DFT results

Q: What does MACE-MPA-0 (machine-learned potential) give for Be2Hg3SSe4 [R3m]?
A: The volume is 24.2 Å³/atom.

Q: What does DFT (PBEsol) give for Ta₅Mn₄Ni [P4/mmm] (at 12 GPa)?
A: The volume is 13.3 Å³/atom.

Q: What does PET-OMAD-S (machine-learned potential) give for In₆N₄PAs [P3m1] (-2% (0001) biaxial strain)?
A: The volume is 18.3 Å³/atom.

Task: estimate the HSE06+D3(BJ) result for C₂₆H₁₂Br₄GaS₁₄ [P2₁/m] (-1.6% (001) biaxial strain).
Answer: volume 15.3 Å³/atom
Experiment gives unstrained C26H12Br4GaS14 (P21/m) a volume of 16.26 Å³/atom (298 K, diffraction).

Task: estimate the DFT (r2SCAN) result for TaWMo₂Co₁₂ [P6̄m2].
Answer: volume 11.4 Å³/atom

Task: estimate the PET-OMAD-S (machine-learned potential) result for Li₃MgGa₄ [P4̄m2].
Answer: volume 16.2 Å³/atom

Task: estimate the DFT (r2SCAN) result for Sn5SSe4 [C2/m].
Answer: volume 26.7 Å³/atom

Q: What does DFT (PBEsol) give for Ga4BAs4Sb [R3m]?
A: The volume is 22.0 Å³/atom.

Q: What does DFT (r2SCAN) give for hcp Cu [P6₃/mmc]?
A: The volume is 11.5 Å³/atom.
In the lab, Cu (Fm-3m) shows a volume of 11.81 Å³/atom (diffraction).

Q: What does MACE-MPA-0 (machine-learned potential) give for Nb₃Mo₂VC₂N₄ [Cm]?
A: The volume is 10.5 Å³/atom.

Q: What does r2SCAN+D3(BJ) give for Ne [P6₃/mmc] (remark: doubtful: two programs disagree under rVV10)?
A: The volume is 17.3 Å³/atom.

Q: What does DFT (PBEsol) give for In₂NP [Cm]?
A: The volume is 19.9 Å³/atom.

Task: estimate the MACE-MPA-0 (machine-learned potential) result for NpS [Pm3̄m].
Answer: volume 19.6 Å³/atom

Task: estimate the DFT (r2SCAN) result for RbGaHf2O6 [P4/mmm].
Answer: volume 14.4 Å³/atom

Q: What does DFT (PBEsol) give for AuInSSe [P4mm]?
A: The volume is 20.6 Å³/atom.

Task: estimate the SCAN result for sphalerite-type CdSe.
Answer: volume 28.5 Å³/atom
As measured, CdSe (P63mc) has a volume of 28.05 Å³/atom (diffraction).